Computed values

## BaCuB2O5 [C2]
revPBE results
lattice constant a: 6.532 Å
lattice constant b: 9.331 Å
lattice constant c: 4.233 Å
cell angle β: 96.85 degrees
expt.: a = 6.485, b = 9.165, c = 3.971 Å (on the paper's own axes)

## GdFe3(BO3)4 [R32]
r²SCANh results
remark: in its own antiferromagnetic order
net magnetic moment: 0.00 μB/atom

## Ba4Ru3O10 [Cmce]
r²SCAN0 results
calculated least direct gap: 2.88 eV

## CaFe4Sb12 [Im-3]
GGA-PBE results
volume: 22.9 Å³/atom

## K$_2$Mn(SO$_4$)$_2$·2H$_2$O [P$\bar{1}$]
r²SCAN results
spin moment of Mn: 4.26 μB

## lawrencite (FeCl$_2$) [R$\bar{3}$m], on the r2SCAN+U+rVV10 structure
r²SCAN+U+rVV10 with independent particles and HSE06's gap results
electronic permittivity: 3.58

## full-Heusler VRu$_2$Ge
BLYP results
volume: 14.3 Å³/atom

## half-Heusler CdLiP
r²SCAN0 results
calculated band gap: 2.32 eV
expt.: band gap 1.3 eV (half-Heusler)

## Nb$_6$K$_4$O$_{17}$ [Pna2$_1$]
HSE06+D3 results
calculated band gap: 4.45 eV
expt.: band gap 3.5 eV (layered compound)

## layered LiCoO2 [R-3m], on the r2SCAN+U structure
CAM-B3LYP results
calculated band gap: 7.68 eV

## Heusler AlTiCo$_2$
r²SCAN results
cohesive energy: 5.04 eV per atom

## V$_2$CaO$_6$ [C2/m]
rVV10 results
volume: 13.9 Å³/atom